Simulation summary

Li6TlSb (R-3m) by r2SCAN → mean atomic volume 17.8 Å³/atom
YPbH (P-6m2) by r2SCAN → mean atomic volume 20.2 Å³/atom
RbAgAu2Te2 (C2/m) by r²SCAN+rVV10 → mean atomic volume 33.0 Å³/atom
LaCoNiAl5 (Imm2) by r2SCAN → mean atomic volume 17.0 Å³/atom
Ba6CdSn3Nb2O18 (P-3m1) by r2SCAN → mean atomic volume 14.3 Å³/atom
orthorhombic NaBF4 by PBEsol → mean atomic volume 12.2 Å³/atom [measured: volume = 12.11 Å³/atom (diffraction)]
InGaBr2 (Pmma) by optB86b-vdW → mean atomic volume 29.5 Å³/atom
LaY (Pmmn) by r2SCAN → mean atomic volume 35.2 Å³/atom
TmHg (Pm-3m) by r2SCAN → mean atomic volume 24.1 Å³/atom [measured: volume = 23.96 Å³/atom (diffraction)]
Li2CaPd2O4 (C2/m) by r2SCAN → mean atomic volume 11.5 Å³/atom
LaCd2 (P6/mmm) by r2SCAN → mean atomic volume 26.8 Å³/atom
NaCa2ReO6 (R-3) by r2SCAN → mean atomic volume 12.8 Å³/atom
Na3VO4 (P-43m) by r2SCAN → mean atomic volume 14.7 Å³/atom
BaPdH3 (Pm-3m) by r2SCAN → mean atomic volume 12.5 Å³/atom
CuZn3 (Pmm2) by r2SCAN → mean atomic volume 13.2 Å³/atom
BaSrTiO4 (I4mm) by r²SCAN+rVV10 → mean atomic volume 14.3 Å³/atom
α-BaZn2As2 (Pnma) by HSE06 → mean atomic volume 23.4 Å³/atom [measured: volume = 23.19 Å³/atom (diffraction)]
LaAu5 (F-43m) by r²SCAN+rVV10 → mean atomic volume 20.0 Å³/atom
CuSe (F-43m) by PBEsol → mean atomic volume 19.7 Å³/atom [measured: CuSe (P63/mmc): volume = 19.31 Å³/atom (diffraction)]
Ba2N3 (P-1) by r²SCAN+rVV10 → mean atomic volume 22.8 Å³/atom
LiAl3 (I4/mmm) by r2SCAN → mean atomic volume 16.1 Å³/atom
BN (P-6m2) by HSE06 → mean atomic volume 12.1 Å³/atom [measured: BN (F-43m): volume = 5.91 Å³/atom (diffraction)]
SrPtRh2O6 (C2/m) by r2SCAN → mean atomic volume 14.0 Å³/atom
Be2PI (Pna21) by r2SCAN → mean atomic volume 20.0 Å³/atom